Calculated properties

According to PET-OMat, quasi-harmonic to first order, on a structure that the potential relaxed and DFT didn't, Mn3Zn2O5 [Cm] has a linear thermal expansion coefficient αc at 300 K calculated with a machine learning interatomic potential of -1.2 ppm/K. Experimentally, Mn0.6Zn0.4O (alloy, Fm-3m) has a linear thermal expansion coefficient of 10.5 10⁻⁶/K (298 K, synchrotron powder XRD).
According to a learned potential, quasi-harmonic to first order, on a structure that the potential relaxed and DFT didn't, La3Cs2SbTe4 [R-3m] has a linear thermal expansion coefficient αc at 300 K calculated with a machine learning interatomic potential of 16.8 ppm/K.
At the a learned potential, quasi-harmonic to first order, on a structure that the potential relaxed and DFT didn't level, NbTi2Mg2N5 [I41/a] shows a linear thermal expansion coefficient αc at 300 K calculated with a machine learning interatomic potential of 9.6 ppm/K.
At the a learned potential, quasi-harmonic to first order, on a structure that the potential relaxed and DFT didn't level, VBa2Si2O7Br [P4bm] shows a linear thermal expansion coefficient αc at 300 K calculated with a machine learning interatomic potential of 16.8 ppm/K.